As measured, NaOH (P21/m) has a volume of 10.98 Å³/atom (diffraction). PBE+D4 gives NaOH (P4/nmm) a cell volume per atom of 11.1 A^3/atom. PBE+U predicts that BaMnP$_2$O$_7$ (P$\bar{1}$, #2) has a magnetic moment of 0.00 Bohr magnetons per atom. PBE predicts that lithium cobalt tantalum oxide (Li$_2$Co$_3$TaO$_8$) (R$\bar{3}$m, #166) has a calculated band gap E$_g$ of 0.86 eV. PBE predicts that cadmium zinc telluride (CdZn$_2$Te$_3$) (Cm, #8) (Cm atomic arrangement with 50% mixed pairs) has a mass per unit volume of 5.472 g/cm3, a mean nearest-neighbor separation of 2.706 angstrom, a lattice constant a of 16.61 angstrom, a unit-cell edge length b of 4.459 angstrom, a unit-cell parameter c of 10.65 angstrom and a lattice parameter β (conventional cell) of 105.7 deg. Experiment gives CaCd2Sb2 (P-3m1) a volume of 28.44 Å³/atom (diffraction). PET-OMAD-S (machine-learned potential) gives calcium cadmium antimonide (CaCd$_2$Sb$_2$) (P$\bar{3}$m1, #164) a cell volume per atom of 27.8 A^3/atom. PBE predicts that α-Pt$_2$Si ([001] axis strained uniaxially by +1.5%) has a mean transverse strain ε$_{trans}$ of -0.437 %. EAM (force field) gives Co$_3$Pt$_3$Ni$_2$ intermetallic (Pmm2, #25) (remark: without LO-TO splitting) a highest Γ-point phonon frequency of 268 cm-1. LDA gives indium aluminum selenide (InAlSe$_3$) (R32, #155) a Hill shear modulus of 27.87 GPa, a modulus of elasticity (Hill average) of 74.37 GPa, a c$_{11}$ of 121.5 GPa, a c$_{12}$ of 64.01 GPa, a c$_{13}$ of 46.49 GPa and a c$_{33}$ of 118.6 GPa. LAK gives magnesium silver telluride (Mg$_3$Ag$_2$Te$_4$) (P$\bar{4}$3m, #215) (remark: without LO-TO splitting) a highest Γ-point phonon frequency of 249 cm-1. r2SCAN gives lithium iron phosphide (LiFeP) (P4/nmm, #129) ([001] axis strained uniaxially by +1.5%) a lowest optical phonon frequency at Γ (imaginary shown as negative) of 244.4 cm-1. PBEsol predicts that indium gallium aluminum nitride (In$_3$Ga$_2$AlN$_6$) (P3m1, #156) ([0001] axis strained uniaxially by +1%) has a lattice constant a of 3.326 angstrom, a unit-cell parameter c of 16.68 angstrom, a mass per unit volume of 6.182 g/cm3, a mean nearest-neighbor separation of 2.010 angstrom, a shortest center-to-vertex distance in the N coordination polyhedron of 1.891 angstrom and a longest N–neighbour distance in the first coordination sphere of 2.180 angstrom. PBE gives Mn$_4$Hf$_2$Si$_3$Ge (Pma2, #28) a max. atomic spin moment m$_s$ of 2.040 μB.